Simulation summary

Sb4Se3 [Pnma] by rVV10 (remark: without LO-TO splitting) -> top zone-centre optical mode 194 cm-1
Li2GaAlO4 [I-4] by PET-MAD-S 1.6 (machine-learned potential) (remark: without LO-TO splitting) -> top zone-centre optical mode 740 cm-1
beta-cristobalite silica [I-42d], +4.5% (110) biaxial strain, out-of-plane dimension fixed by r2SCAN (remark: without LO-TO splitting) -> top zone-centre optical mode 1152 cm-1; vs experiment: unstrained SiO2 (rutile (stishovite), P42/mnm): highest zone-centre phonon = 967 cm⁻¹ (Raman scattering)
Mg2Cu3S4Te [R3m], uniaxially strained by -3% along [0001] by r2SCAN (remark: without LO-TO splitting) -> top zone-centre optical mode 411 cm-1
SnHfSi2O8 [P2/m] by PET-OMAD-S (machine-learned potential) (remark: without LO-TO splitting) -> top zone-centre optical mode 894 cm-1
B5Bi2As2Sb [R3m], under biaxial strain of +2% in the (0001) plane by MACE-MPA-0 (machine-learned potential) (remark: without LO-TO splitting) -> top zone-centre optical mode 489 cm-1
Ta3Ti3Ge2Si [P-62m] by PBEsol (remark: without LO-TO splitting) -> top zone-centre optical mode 497 cm-1
MgCuIn [F-43m] by PET-OMAD-S (machine-learned potential) (remark: without LO-TO splitting) -> top zone-centre optical mode 220 cm-1
Li2Al [C2/m] by PBEsol (remark: without LO-TO splitting) -> top zone-centre optical mode 395 cm-1
Ba2TcH7 [Cm] by r2SCAN (remark: without LO-TO splitting) -> top zone-centre optical mode 1939 cm-1
Ba2MnTeO6 [Fm-3m], under biaxial strain of +0.75% in the (001) plane by PBE0 (remark: not the ground state; without LO-TO splitting) -> top zone-centre optical mode 714 cm-1
SnGeSb2Te5 [R3m] by r²SCAN+rVV10 (remark: without LO-TO splitting) -> top zone-centre optical mode 175 cm-1
Sn3GeSi10 [R3m] by MACE-MPA-0 (machine-learned potential) (remark: without LO-TO splitting) -> top zone-centre optical mode 415 cm-1
BaSrSeSO8 [P3m1], under biaxial strain of +0.5% in the (10-10) plane by PBEsol (remark: without LO-TO splitting) -> top zone-centre optical mode 1135 cm-1
chalcopyrite zinc silicon phosphide by r2SCAN (remark: without LO-TO splitting) -> top zone-centre optical mode 487 cm-1; vs experiment: highest zone-centre phonon = 494 cm⁻¹ (optical phonon spectroscopy)
Mo2AsP [Pmc21] by PBEsol (remark: without LO-TO splitting) -> top zone-centre optical mode 387 cm-1